First-principles data

lonsdaleite (C) (P63/mmc)
functional: PBEsol on HSE06 bands+SOC
spherically averaged electron mobility μ$_{n}$ (300 K): 21070 cm²/Vs
mobility of electrons within the basal plane at T = 300 K: 15790 cm²/Vs
electron mobility along the c axis at 300 K: 31620 cm²/Vs
hole mobility μ$_{h}$ at 300 K (averaged over directions): 6879 cm²/Vs
basal-plane hole mobility at 300 K: 6856 cm²/Vs
hole drift mobility μ$_{p}$ (∥ c, T = 300 K): 6925 cm²/Vs
experiment: C (diamond, Fd-3m): electron mobility = 1800 cm²/(V s) (298 K), hole mobility = 1600 cm²/(V s) (natural diamond); C (graphite, P63/mmc): electron mobility = 20000 cm²/(V s) (in the basal plane), electron mobility = 100 cm²/(V s) (along c, 300 K), hole mobility = 10100 cm²/(V s) (7e+18 carriers per cm³, in the basal plane, 300 K, majority carriers, natural single crystal, galvanomagnetic measurements), hole mobility = 90 cm²/(V s) (along c, 300 K)

aluminium nitride
functional: PBEsol on HSE06 bands+SOC
spherically averaged electron mobility μ$_{n}$ (300 K): 808.4 cm²/Vs
mobility of electrons within the basal plane at T = 300 K: 935.2 cm²/Vs
electron mobility along the c axis at 300 K: 554.8 cm²/Vs
mean μ$_{e}$ in the strained plane at 300 K: 935.2 cm²/Vs
μ$_{n}$ (300 K, normal to strain plane): 554.8 cm²/Vs
hole mobility μ$_{h}$ at 300 K (averaged over directions): 68.80 cm²/Vs
experiment: electron mobility = 426 cm²/(V s), hole mobility = 14 cm²/(V s) (298 K)

zinc-blende ZnS (F$\bar{4}$3m)
functional: PBEsol on HSE06 bands+SOC
spherically averaged electron mobility μ$_{n}$ (300 K): 459.5 cm²/Vs
electron mobility along the stress direction at 300 K: 459.5 cm²/Vs
μ$_{n}$ (⊥ stress, avg., 300 K): 459.5 cm²/Vs
hole mobility μ$_{h}$ at 300 K (averaged over directions): 47.75 cm²/Vs
hole mobility along the stress direction at 300 K: 47.75 cm²/Vs
μ$_{p}$ (⊥ stress, avg., 300 K): 47.75 cm²/Vs
experiment: electron mobility = 180 cm²/(V s) (sphalerite, 298 K), hole mobility = 0.001 m²/(V s) (cubic, 298 K)

AlBN$_{2}$ (P3m1), -2.25% uniaxial strain along [1-100]
functional: PBEsol on HSE06 bands+SOC
spherically averaged electron mobility μ$_{n}$ (300 K): 132.3 cm²/Vs
electron mobility along the stress direction at 300 K: 100.2 cm²/Vs
μ$_{n}$ (⊥ stress, avg., 300 K): 148.4 cm²/Vs
hole mobility μ$_{h}$ at 300 K (averaged over directions): 28.14 cm²/Vs
hole mobility along the stress direction at 300 K: 51.48 cm²/Vs
μ$_{p}$ (⊥ stress, avg., 300 K): 16.46 cm²/Vs

perovskite potassium magnesium hydride
functional: PBEsol on HSE06 bands+SOC
spherically averaged electron mobility μ$_{n}$ (300 K): 885.4 cm²/Vs
electron mobility along the stress direction at 300 K: 885.4 cm²/Vs
μ$_{n}$ (⊥ stress, avg., 300 K): 885.4 cm²/Vs
hole mobility μ$_{h}$ at 300 K (averaged over directions): 197.8 cm²/Vs
hole mobility along the stress direction at 300 K: 197.8 cm²/Vs
μ$_{p}$ (⊥ stress, avg., 300 K): 197.8 cm²/Vs

antifluorite dilithium selenide
functional: PBEsol on HSE06 bands+SOC
spherically averaged electron mobility μ$_{n}$ (300 K): 120.3 cm²/Vs
hole mobility μ$_{h}$ at 300 K (averaged over directions): 28.89 cm²/Vs

zinc telluride, +0.5% biaxial strain in the (001) plane
functional: PBEsol on HSE06 bands+SOC
spherically averaged electron mobility μ$_{n}$ (300 K): 1425 cm²/Vs
mean μ$_{e}$ in the strained plane at 300 K: 1427 cm²/Vs
μ$_{n}$ (300 K, normal to strain plane): 1422 cm²/Vs
hole mobility μ$_{h}$ at 300 K (averaged over directions): 169.5 cm²/Vs
μ$_{h}$ (strain-plane average, 300 K): 162.4 cm²/Vs
hole mobility perpendicular to the strained plane at 300 K: 183.8 cm²/Vs
experiment: unstrained ZnTe (F-43m): hole mobility = 100 cm²/(V s) (298 K); unstrained ZnTe (zincblende, F-43m): electron mobility = 340 cm²/(V s) (300 K, intrinsic)

ordered Ga$_{0.5}$Sc$_{0.5}$N (P3m1)
functional: PBEsol on HSE06 bands+SOC
spherically averaged electron mobility μ$_{n}$ (300 K): 675.2 cm²/Vs
mobility of electrons within the basal plane at T = 300 K: 835.6 cm²/Vs
electron mobility along the c axis at 300 K: 354.3 cm²/Vs

zinc-blende ZnSe (F-43m), at 4 GPa
functional: PBEsol on HSE06 bands+SOC
spherically averaged electron mobility μ$_{n}$ (300 K): 877.9 cm²/Vs
hole mobility μ$_{h}$ at 300 K (averaged over directions): 98.10 cm²/Vs
experiment: ZnSe (F-43m): hole mobility = 28 cm²/(V s) (300 K, undoped); ZnSe (F-43m) at ambient pressure: electron mobility = 600 cm²/(V s) (295 K)

zinc silicon nitride (R$\bar{3}$m), -3% uniaxial strain along [1-100]
functional: PBEsol on HSE06 bands+SOC
spherically averaged electron mobility μ$_{n}$ (300 K): 127.2 cm²/Vs
electron mobility along the stress direction at 300 K: 112.6 cm²/Vs
μ$_{n}$ (⊥ stress, avg., 300 K): 134.5 cm²/Vs

AlBNAs (R3m), -3% biaxial strain in the (0001) plane
functional: PBEsol on HSE06 bands+SOC
spherically averaged electron mobility μ$_{n}$ (300 K): 414.5 cm²/Vs
mean μ$_{e}$ in the strained plane at 300 K: 374.6 cm²/Vs
μ$_{n}$ (300 K, normal to strain plane): 494.4 cm²/Vs

ZnO (F-43m), +1% uniaxial strain along [001]
functional: PBEsol on HSE06 bands+SOC
spherically averaged electron mobility μ$_{n}$ (300 K): 313.6 cm²/Vs
electron mobility along the stress direction at 300 K: 312.6 cm²/Vs
μ$_{n}$ (⊥ stress, avg., 300 K): 314.1 cm²/Vs
experiment: unstrained ZnO (adamantine, P63mc): electron mobility = 200 cm²/(V s) (300 K, Hall mobility)